DFT results

compound  symmetry  case  functional  remark  result  lab value
Mo3Co4Sn2  P-3m1  +3.38% shear strain between [1-100] and [0001]  PBEsol+DMFT  -  calculated band gap 0.00 eV  -
Ca2PtNi3P4  P-4m2  -  DFT-LDA  -  density of states within about 0.2 eV of the Fermi level 0.519 states/eV per atom  -
Ti5Co4Al  P4/mmm  -  mBEEF  doubtful  density of states within about 0.2 eV of the Fermi level 0.655 states/eV per atom; spin polarisation near the Fermi level 34.04 %  -
CaCoGe  P4/nmm  at 9 GPa  r2SCAN meta-GGA  -  change in volume -9.820 %  -
Cs₂NbO₃F  I4mm, #107  -  LAK  -  volume 18.8 Å³/atom  -
Ti2Fe7  Fmmm  -  v2-sregTM  doubtful  magnetic moment 1.34 μB/atom  -
TlGaSSe  P3m1, #156  +2.25% uniaxial strain along [1-100], other dimensions held  HSE06+D3  -  mean distance to the nearest neighbour 2.523 Å; shortest distance from Se to its first shell of neighbours 2.656 Å; longest distance from Se to its first shell of neighbours 2.663 Å  -
ordered HgSe₀.₇₅Te₀.₂₅  R3m, #160  -  EV93  -  calculated band gap 0.00 eV  -
TaRu₅Al₄ intermetallic  P4/mmm, #123  -  PET-OMAD-S (machine-learned potential)  -  volume 13.7 Å³/atom  -
CoCuIn intermetallic  I4mm, #107  -  r2SCAN meta-GGA  -  density of states within about 0.2 eV of the Fermi level 0.516 states/eV per atom; mean Fermi velocity 3.729 10⁵ m/s  -
Sr₄CaCu intermetallic  P4/mmm, #123  -  r2SCAN meta-GGA  -  density 2.923 g/cm³; mean distance to the nearest neighbour 3.646 Å; lattice constant a 3.967 Å; lattice constant c 16.39 Å; mean distance from the Cu site to its 8 nearest neighbours 3.326 Å  -
monoclinic Cu₂SiS₃  -  at 2.5 GPa  DFT (PBEsol)  -  calculated smallest direct gap 1.331 eV  Cu2SiS3 (Cc) at ambient pressure: band gap = 2.56 eV (powder)